GGA-PBEsol gives Sc$_3$Se$_2$S$_2$ (001) (space group C2/m) (6.4 Å thick film) a surface energy per unit area of 0.50 J/m2. TM gives ordered Ga$_{0.8}$Al$_{0.2}$P$_{0.6}$As$_{0.4}$ (11$\bar{2}$0) (space group R3m) (7.8 Å thick film) (remark: doubtful: it includes the strain energy of another functional's geometry) a surface energy per unit area of 0.81 J/m2. HISS predicts that TiCoSi (space group P$\bar{6}$2m) has an average DOS within approximately ±0.4 eV of the Fermi level of 0.290 states/eV per atom. PET-MAD-S 1.6 (machine-learned potential) gives BaPt$_2$As (space group Fddd) a mean atomic volume of 28.0 Å^3/atom. GGA-PBEsol gives MgVO$_3$ (space group Cmcm) a heat of formation of -2.57 eV per atom. r2SCAN+rVV10 predicts that Pd$_3$Ni$_3$Ge$_2$Si (10$\bar{1}$0) (space group P$\bar{6}$2m) (5.4 Å thick film) has an average DOS within approximately ±0.2 eV of the Fermi level of 0.478 states/eV per atom. r2SCAN+rVV10 gives CuAl2Ru2 (space group P4/m) an average DOS within approximately ±0.4 eV of the Fermi level of 0.602 states/eV per atom. PET-OMat-S (machine-learned potential) gives ordered Hf$_{0.5}$Zr$_{0.5}$N (010) (space group Pmmn) (6.8 Å thick film) a surface energy per unit area of 1.15 J/m2. GGA-PBEsol predicts that a (010) surface slab of Hf$_3$Ti$_2$In (thickness ≈ 13 Å, indexed as {110} in the underlying tetragonal cell, Mn substituted for the outermost Ti) has an average DOS within approximately ±0.2 eV of the Fermi level of 1.308 states/eV per atom, a spin polarisation near the Fermi level of -19.78 % and a maximum site-projected spin moment of 3.288 μ_B. HSE12 gives a neutral H interstitial in Pb3Sn2HgTe6 (space group Pm) (24-atom cell) an average DOS within approximately ±0.4 eV of the Fermi level of 0.164 states/eV per atom. GGA-PBEsol predicts that BaSbO$_2$Cl (space group Cmcm) has a mean atomic volume of 20.3 Å^3/atom. Measurements on BaSbO2Cl (Cmcm) find a volume of 20.63 Å³/atom (diffraction). GGA-PBEsol gives a neutral O vacancy in Ba5Bi2O2 (space group P4/mmm) (36-atom cell, from the pure elements) a formation enthalpy of 5.37 eV. GGA-PBEsol predicts that BaIrRhSi$_2$ (100) (space group I$\bar{4}$m2) (6.1 Å thick film) has an average DOS within approximately ±0.2 eV of the Fermi level of 0.538 states/eV per atom. r²SCAN predicts that a tungsten dopant on an aluminum site (next to 1 N) in Al$_6$C$_3$N$_2$ (space group R$\bar{3}$m) (1 out of 24) has a lattice parameter a of 3.271 Å, a c-axis lattice parameter of 40.13 Å, a mean distance between the dopant and the closest atom of 1.881 Å and a relative change in volume per atom of 0.615 %. PET-OMat-S (machine-learned potential) gives Ir$_4$Rh$_4$Ni (100) (space group I4/mmm) (8.0 Å thick film) a surface energy per unit area of 2.74 J/m2. r²SCAN predicts that neutral oxygen in an interstitial position in Ga$_3$AlNAs$_3$ (space group Pmm2) (supercell size: 32 atoms) has a maximum atomic displacement in the host lattice of 0.707 Å.